Simulation summary

Q: What does the learned potential PET-MAD, at its own relaxed structure and not DFT's give for SrIn2GeO6 (space group R3)?
A: The MLIP-relaxed volume is 12.26 A^3/atom, the E_f (MLIP energies, MLIP-relaxed geometries) is -2.090 eV per atom and the formation energy with respect to competing phases, with relaxations and energies from the same ML interatomic potential is 122 meV atom⁻¹.

Q: What does the learned potential PET-MAD, at its own relaxed structure and not DFT's give for Hf₂C (space group P4/nmm)?
A: The MLIP-relaxed volume is 15.98 A^3/atom, the E_f (MLIP energies, MLIP-relaxed geometries) is -0.704 eV per atom and the formation energy with respect to competing phases, with relaxations and energies from the same ML interatomic potential is 56 meV atom⁻¹.

Q: What does the learned potential PET-OMATPES, at its own relaxed structure and not DFT's give for Ti2TaVN6 (space group P-4m2)?
A: The MLIP-relaxed volume is 10.70 A^3/atom and the formation energy with respect to competing phases, with relaxations and energies from the same ML interatomic potential is 124 meV atom⁻¹.

Q: What does the learned potential PET-MAD, at its own relaxed structure and not DFT's give for MgAlNbO₅ (space group Pbcn)?
A: The MLIP-relaxed volume is 10.48 A^3/atom, the E_f (MLIP energies, MLIP-relaxed geometries) is -3.078 eV per atom and the formation energy with respect to competing phases, with relaxations and energies from the same ML interatomic potential is 31 meV atom⁻¹.

Q: What does the learned potential PET-MAD, at its own relaxed structure and not DFT's give for Ba₃Zn₂P₄ (space group C2/m)?
A: The MLIP-relaxed volume is 26.66 A^3/atom, the E_f (MLIP energies, MLIP-relaxed geometries) is -0.969 eV per atom and the formation energy with respect to competing phases, with relaxations and energies from the same ML interatomic potential is 81 meV atom⁻¹.

Task: estimate the the learned potential PET-OMATPES, at its own relaxed structure and not DFT's result for Mn₂Ge₃ (space group Cmcm).
Answer: MLIP-relaxed volume 18.26 A^3/atom, E_f (MLIP energies, MLIP-relaxed geometries) 0.039 eV per atom and formation energy with respect to competing phases, with relaxations and energies from the same ML interatomic potential 229 meV atom⁻¹

Task: estimate the the learned potential PET-MAD, at its own relaxed structure and not DFT's result for CaSc₂C₂ (space group P3̄m1).
Answer: MLIP-relaxed volume 16.77 A^3/atom, E_f (MLIP energies, MLIP-relaxed geometries) -0.306 eV per atom and formation energy with respect to competing phases, with relaxations and energies from the same ML interatomic potential 204 meV atom⁻¹

Task: estimate the the learned potential PET-MAD, at its own relaxed structure and not DFT's result for Ba₂CaO₃ (space group Pnma).
Answer: MLIP-relaxed volume 20.12 A^3/atom, E_f (MLIP energies, MLIP-relaxed geometries) -2.769 eV per atom and formation energy with respect to competing phases, with relaxations and energies from the same ML interatomic potential 164 meV atom⁻¹

Task: estimate the the learned potential PET-MAD, at its own relaxed structure and not DFT's result for MgWP2 (space group P63/mmc).
Answer: MLIP-relaxed volume 16.24 A^3/atom, E_f (MLIP energies, MLIP-relaxed geometries) -0.495 eV per atom and formation energy with respect to competing phases, with relaxations and energies from the same ML interatomic potential 86 meV atom⁻¹

Task: estimate the the learned potential PET-MAD, at its own relaxed structure and not DFT's result for ZrSi2N4 (space group Pc).
Answer: MLIP-relaxed volume 12.36 A^3/atom, E_f (MLIP energies, MLIP-relaxed geometries) -1.288 eV per atom and formation energy with respect to competing phases, with relaxations and energies from the same ML interatomic potential 167 meV atom⁻¹

Task: estimate the the learned potential PET-MAD, at its own relaxed structure and not DFT's result for Ag₂Sr₂O₃ (space group Imm2).
Answer: MLIP-relaxed volume 18.25 A^3/atom, E_f (MLIP energies, MLIP-relaxed geometries) -1.640 eV per atom and formation energy with respect to competing phases, with relaxations and energies from the same ML interatomic potential 180 meV atom⁻¹

Task: estimate the the learned potential PET-MAD, at its own relaxed structure and not DFT's result for Ba₂CuBO₅ (space group C2/m).
Answer: MLIP-relaxed volume 16.46 A^3/atom, E_f (MLIP energies, MLIP-relaxed geometries) -2.390 eV per atom and formation energy with respect to competing phases, with relaxations and energies from the same ML interatomic potential 45 meV atom⁻¹

Task: estimate the the learned potential PET-MAD, at its own relaxed structure and not DFT's result for NbN2 (space group C2/m).
Answer: MLIP-relaxed volume 16.05 A^3/atom, E_f (MLIP energies, MLIP-relaxed geometries) -0.764 eV per atom and formation energy with respect to competing phases, with relaxations and energies from the same ML interatomic potential 201 meV atom⁻¹

Experimentally, Mn4Si7 (P-4c2) has a volume of 12.16 Å³/atom (diffraction) and a formation enthalpy of -308.5 kJ/mol (298 K).
Task: estimate the the learned potential PET-OMATPES, at its own relaxed structure and not DFT's result for Mn4Si7 (space group C2/m).
Answer: MLIP-relaxed volume 11.62 A^3/atom, E_f (MLIP energies, MLIP-relaxed geometries) -0.274 eV per atom and formation energy with respect to competing phases, with relaxations and energies from the same ML interatomic potential 9 meV atom⁻¹

Task: estimate the the learned potential PET-MAD, at its own relaxed structure and not DFT's result for Ba₃Sb₄ (space group P4₁).
Answer: MLIP-relaxed volume 40.32 A^3/atom, E_f (MLIP energies, MLIP-relaxed geometries) -1.021 eV per atom and formation energy with respect to competing phases, with relaxations and energies from the same ML interatomic potential 85 meV atom⁻¹

Q: What does the learned potential PET-MAD, at its own relaxed structure and not DFT's give for YIrB (space group P212121)?
A: The MLIP-relaxed volume is 16.23 A^3/atom, the E_f (MLIP energies, MLIP-relaxed geometries) is -0.861 eV per atom and the formation energy with respect to competing phases, with relaxations and energies from the same ML interatomic potential is -38 meV atom⁻¹.